Calculated properties

[r²SCANh] Hf2ZrS2Se4 (Cm), substitutional As on the S site (As_{S}), 1 in 6 (remark: doubtful): calculated maximum gap around the Fermi energy = 0.386 eV, total spin moment m_s of the cell = 1 μ_B
[PBE+D3(BJ)] 3R-NbS2 (R3m), sheet, 4 layers: cleavage energy = 0.58 J m-2
[revPBE+D3(BJ)] Sn2S3Se (Pmc21), 2D sheet, 2 layers: calculated direct gap E_g,dir = 0.984 eV
[PBE+D3(BJ)] CdMgBr2I2 (Pmm2), substitutional S on the I site (S_{I}) (next to 2 Cd), 1 in 8: a-axis lattice constant = 4.187 Å, length of lattice vector b = 4.170 Å, c lattice constant = 12.02 Å, mean distance between the dopant and its 2 nearest neighbours = 2.479 Å, relative change in volume per atom = -2.250 %
[PBE+D3] Cd6S3Se2Te (Cm), neutral Te interstitial, 36-atom cell, from the pure elements (remark: doubtful: it includes the strain energy of another functional's geometry): formation energy = 2.19 eV
[r²SCAN] RuCoNi (P3m1), (11-20) surface, 5.1 Å film (remark: doubtful: it includes the strain energy of another functional's geometry): surface energy γ = 2.50 J m-2
[HSEsol] ZnSnBr6, Al substituting for Sn in a sheet, 1 in 4: ionization potential = 7.96 eV
[PBE+D3(BJ)] 1T-HfSe2 (P-3m1), 2D sheet, 4 layers: ionization potential = 5.43 eV
[GGA-PBE] Ba5Al5Pb (P-6m2), neutral Ba vacancy (14-fold site), 33-atom cell, from the pure elements: formation energy = 1.50 eV
[PBE+D3(BJ)] BiSbSeTe2 (C2/m), sheet, 1 layer: calculated band gap = 0.77 eV
[SCAN] BaTeO3(001) slab (P21/m), 6.8 Å film: calculated direct gap E_g,dir = 4.185 eV; vs measured: bulk BaTeO3 (P21/m): smallest direct gap = 3.8 eV (powder, diffuse reflectance)
[GGA-PBEsol] AlB2, (11-20)-oriented film, about 8 Å thick, with W for the outermost Al: workfunction = 5.32 eV